First-principles data

As measured, Ti3B4 (Immm) has a = 3.259, b = 13.73, c = 3.032 Å (powder X-ray diffraction, on the paper's own axes). When Ti<sub>3</sub>B<sub>4</sub> in Immm is calculated with r2SCAN meta-GGA, the lattice parameter a is 3.032 Å, the b-axis length is 3.257 Å and the unit-cell parameter c is 13.72 Å.

We ran r2SCAN meta-GGA on Hg substituting for Cd (site 1 of 2) in CdZnS2 in Cm (1 in 8) and found that its lattice parameter a is 13.17 Å, its b-axis length is 3.954 Å, its unit-cell parameter c is 6.951 Å, its avg. dopant–NN distance (4 neighbors) is 2.556 Å and its relative change in volume per atom is 0.138 %.